Simulation summary

| compound | symmetry | case | expt. | functional | remark | result |
|---|---|---|---|---|---|---|
| ZnYPd2 | P4/mmm | - | - | r2SCAN+rVV10 | - | formation energy -0.7 eV/atom |
| In3B2As5 | I-4m2 | - | - | GGA-PBEsol | without LO-TO splitting | highest zone-center phonon frequency 546 cm-1 |
| PtSb2 | Fm-3m | - | PtSb2 (Pa-3): volume = 22.28 Å³/atom (diffraction) | WC | - | volume 24 Å³/atom |
| BaSrZn2 | P4/mmm | - | - | GGA-PBEsol | without LO-TO splitting | highest zone-center phonon frequency 115 cm-1 |
| Nb5VMo2 | C2 | uniaxial strain ε = -3% along [100] | - | r2SCAN+rVV10 | - | density of states within about 0.2 eV of the Fermi level 0.916 states/eV per atom |
| LiZnSO4F | C2/c | - | - | r2SCAN+D3(BJ)-ATM | - | volume 11 Å³/atom |
| Pt2RhAl | P4/mmm | - | - | MACE-MPA-0 (machine-learned potential) | - | elastic constant C44 127.6 GPa; Poisson's ratio (Hill average) 0.317; longitudinal speed of sound in a polycrystal 4.891 km/s; transverse speed of sound in a polycrystal 2.531 km/s; elastic Debye temperature 343.9 K |
| NbMo5PtAl | Pmm2 | - | - | MN15-L | - | density of states within about 0.2 eV of the Fermi level 0.842 states/eV per atom |